First-principles data

Crystal	Symmetry	System	Theory	Result	experiment
sulvanite Cu3NbSe4	P-43m	on the r2SCAN structure	B3LYP	calculated electronic band gap 2.61 eV	band gap = 2.13 eV (optical)
Al	Fm-3m	-	revTPSS	c33 128 GPa; c44 41.0 GPa; c66 41.0 GPa	C44 = 28.3 GPa (at room temperature, on a single crystal)
α-CaSiN2	-	on the r2SCAN structure	LC-ωPBE	calculated minimum vertical gap between the valence and conduction bands 10.09 eV	optical gap = 4.16 eV (orthorhombic, approximate value, diffuse reflection spectrum)
wadeite-type K2Si4O9	-	-	r²SCAN+D4	calculated minimum vertical gap between the valence and conduction bands 5.94 eV	-